Calculated properties

| formula | space group | system | functional | result | measured |
|---|---|---|---|---|---|
| rubidium silver carbide (RbAgC2) | P4/mmm, No. 123 | - | hybrid DFT (HSE06) | computed VBM–CBM gap 3.7 eV | - |
| barium tin telluride (BaSnTe) | P-6m2, No. 187 | - | DFT (r2SCAN) | density of states within about 0.2 eV of the Fermi energy 0.602 states/eV per atom; average band velocity magnitude at E_F 5.191 10⁵ m/s; Drude plasma energy ħω_p averaged over directions 3.914 eV; Drude plasma frequency for light polarized in the basal plane 3.843 eV; ħω_p,c 4.053 eV; directionally averaged resistivity–mean free path product 20.07 10⁻¹⁶ Ω m² | - |
| intermetallic WRu2Ni | P4/mmm, No. 123 | +1% strain applied along the [001] axis | MACE-MPA-0 (machine-learned potential) | strain energy 0.877 meV atom⁻¹; applied uniaxial stress (σ > 0 for tension) 2.046 GPa | - |
| ordered Mg0.5Zn0.5Te | P-4m2, No. 115 | - | DFT (r2SCAN) | cell volume per atom 31 Å³/atom | - |
| SbSBr | C2/m, No. 12 | external pressure of 2 GPa | MACE-MPA-0+D3(BJ) (machine-learned potential) | cell volume per atom 25 Å³/atom | SbSBr (Pnma) at ambient pressure: volume = 26.01 Å³/atom (diffraction) |
| La4C4SO3 | Cm, No. 8 | - | MACE-MPA-0+D3(BJ) (machine-learned potential) | Θ_D (elastic) 244.7 K | - |
| Ta3Pd2 | I4/mmm | - | DFT (PBEsol) | cell volume per atom 16 Å³/atom | - |
| sodium copper niobium sulfide (Na2CuNbS4) | I-42m, No. 121 | - | DFT (PBEsol) | static k value 10 | - |